First-principles data

- Al1 Co2 Si2 (P-3m1, no. 164), boron interstitial (B_i): r2SCAN meta-GGA (remark: with one Al atom pushed out of its site) volume change on inserting one B atom 0.0 Å³
- As1 Bi1 Ca2 O6 (Cmc2_1, no. 36): r2SCAN meta-GGA enthalpy of formation -2.30 eV atom⁻¹
- O6 Sc2 Te1 (P321, no. 150): r2SCAN+rVV10 bulk modulus B 171 GPa
- low-pressure Mg3BN3, compare: mixture: DFT (PBEsol) V0 (PBEsol) 12.40 Å³/atom, energy of formation ΔEf (GGA-PBEsol) -0.898 eV atom⁻¹; vs measured: volume 12.46 Å³/atom (diffraction)
- Cu2 P1 S4 (I-4, no. 82): r2SCAN meta-GGA ρ_calc 3.67 g/cm^3, ΔE vs. competing phases 16 meV atom⁻¹, cohesive energy (E_coh) 3.59 eV atom⁻¹, density of states at the Fermi level 0.63 per eV per atom
- CuFeSe2 (P-42m), (100) surface: r2SCAN meta-GGA surface energy σ 0.61 J m⁻²
- As1 Na1 Nb2 O8 (P2_1/c, no. 14): r2SCAN meta-GGA elastic shear modulus 41 GPa, Young's modulus of elasticity 103 GPa
- ZrMoGe (Pnma), (001) surface: r2SCAN meta-GGA surface energy σ 2.29 J m⁻²
- Pb1 S2 Sn1 (Pmc2_1, no. 26), scheme: MBD-FI, parts: layers: HSE06+TS (on r2SCAN+rVV10's structures) exfoliation energy per unit area (HSE06+TS-vdW) 34.3 meV/Å²
- Mo2 O6 V1 (Pmn2_1, no. 31): r2SCAN+U net magnetization 0.56 μB/atom
- Pd2 Pt1 Ti2 (Cmcm, no. 63): r2SCAN+rVV10 V/N 15.2 Å³/atom
- Hg1 In3 (P6_3/mmc, no. 194): r2SCAN+rVV10 net magnetization 0.00 μB/atom
- PbFCl-type CaBrF (P4/nmm, no. 129): r2SCAN meta-GGA elastic shear modulus 18 GPa, Young's modulus of elasticity 44 GPa
- Co1 Er1 Si1 (Pnma, no. 62): r2SCAN meta-GGA (remark: 4f moments left out) largest site-resolved magnetic moment 0.98 Bohr magnetons, magnetisation μ0M 0.00 T, Fermi-level spin polarization magnitude 0.00 %, E(lowest non-FM order) − E(FM) -30 meV per magnetic atom
- ordered Ba0.5Ca0.5Ag (Pmma, no. 51): r2SCAN meta-GGA enthalpy of formation -0.26 eV atom⁻¹
- B2 ScCu (Pm-3m, no. 221): r2SCAN meta-GGA V/N 17.0 Å³/atom; vs measured: volume 17.26 Å³/atom (diffraction)